tetragonal intermetallic AuCu8 (I4/mmm), (110) slab, 10.9 Å film by HSE06 hybrid DFT (remark: doubtful) -> density of electronic states g(E) within roughly 0.2 eV on either side of the Fermi level 0.275 states/eV per atom
tetragonal ZnIn2GeN4 (I-42m), Ag_Zn, 1 in 4 by HSE06 hybrid DFT -> calculated largest Eg near the Fermi energy 0.515 eV, calculated electronic gap between occupied and empty levels 0.000 eV
rhombohedral gallium telluride Ga7Te10 (R32) by PET-OMat-S (machine-learned potential) -> ΔHf -0.34 eV per atom [lab value: formation enthalpy = -958 kJ/mol, or -0.584 eV per atom (relying on a tabulated enthalpy of Ga₂Te₃, at 298 K, by the electromotive force method)]
Zr3Ni (Cmcm) by SevenNet-0 (machine-learned potential) -> bulk modulus 111 GPa
IrO2 (Pa-3), Zn substituting for Ir, 1 in 16 by r2SCAN meta-GGA -> density of electronic states g(E) within roughly 0.4 eV on either side of the Fermi level 0.585 states/eV per atom
rhombohedral indium gallium phosphide InGa2P3 (R3), neutral P_Ga (site 1 of 2), 24-atom cell by DFT-LDA -> calculated largest Eg near the Fermi energy 0.376 eV, calculated electronic gap between occupied and empty levels 0.018 eV
trigonal niobium vanadium carbide Nb4V2C3 (P31m) by MACE-MPA-0 (machine-learned potential) -> bulk modulus 233 GPa
Heusler MnFe2Si, Ag_Mn, 1 in 8 by DFT (PBEsol) -> density of electronic states g(E) within roughly 0.4 eV on either side of the Fermi level 0.838 states/eV per atom, spin polarization near EF 60.06 %, net spin magnetization integrated over the cell 18.37 μ_B, maximum site-projected spin moment 2.490 μ_B
tetragonal lanthanum palladium silicide La2Pd5Si2 (P4/mmm), neutral V_Pd (12-fold site), 36-atom cell by r2SCAN+SOC -> density of electronic states g(E) within roughly 0.4 eV on either side of the Fermi level 0.445 states/eV per atom
tantalum tungsten molybdenum sulfide Ta2WMo2S10, two-dimensional structure by r2SCAN+D3(BJ) -> calculated largest Eg near the Fermi energy 1.232 eV, calculated electronic gap between occupied and empty levels 0.000 eV
alpha-CV2, (110) slab, 7.1 Å film by r2SCAN meta-GGA -> density of electronic states g(E) within roughly 0.2 eV on either side of the Fermi level 0.776 states/eV per atom
trigonal Zr6CO2 (P-31m) by DFT (PBEsol) (remark: without LO-TO splitting) -> highest Γ-point phonon frequency 553 cm⁻¹
rhombohedral zirconium gallium carbide Zr2GaC (R-3m), Cd_Ga, 25% Cd by WC -> density of electronic states g(E) within roughly 0.4 eV on either side of the Fermi level 0.441 states/eV per atom
orthorhombic zirconium molybdenum silicide ZrMoSi (Fmmm) by AM05 -> calculated bandgap energy 0.00 eV
Nb4VIr5 (P4/mmm), (101) surface, 11.2 Å film by r2SCAN meta-GGA -> density of electronic states g(E) within roughly 0.2 eV on either side of the Fermi level 0.768 states/eV per atom
PtAu8Ag6 (R-3), neutral Au vacancy (next to 6 Ag and 7 Au), 30-atom cell by r2SCAN meta-GGA -> average outward relaxation of the first-neighbor shell around the defect -0.092 angstrom, maximum host-atom displacement Δr_max 0.308 angstrom
tetragonal intermetallic CrIr8 (I4/mmm), Au_Ir (next to 1 Cr and 11 Ir), 1 in 24 by r2SCAN+rVV10+SOC -> density of electronic states g(E) within roughly 0.4 eV on either side of the Fermi level 0.813 states/eV per atom
rhombohedral titanium indium sulfide Ti2InS (R3m), (11-20) slab, 8.4 Å film by r2SCAN meta-GGA (remark: doubtful: it includes the strain energy of another functional's geometry) -> γ_surf 1.29 J m-2
NbW3Co4Ge4 (Pm) by rMS-RPBEl (remark: doubtful: it includes the strain energy of another functional's geometry) -> ΔHf -0.16 eV per atom
tetragonal strontium platinum palladium phosphide Sr2Pt2Pd2P3 (I-4m2), (100) slab, 4.2 Å film by r2SCAN+D3(BJ)-ATM -> E_vac − EF 3.85 eV
LaHfSbO6 (P312) by DFT (PBEsol) -> average electron effective mass 0.53 m_0
hexagonal intermetallic Hf2PdAl3 (P63/mmc), Sn_Al, 1 in 18 by DFT (PBEsol) -> ΔE_sub 0.53 eV
KNaGe2As2 (P3m1), (11-20) surface, 5.7 Å film by DFT (PBEsol) -> valence band maximum below the vacuum level 3.39 eV
K9Ba9Sb8Te (R3m), close pair by DFT (PBEsol) (remark: doubtful) -> pair binding energy (negative = bound) 0.139 eV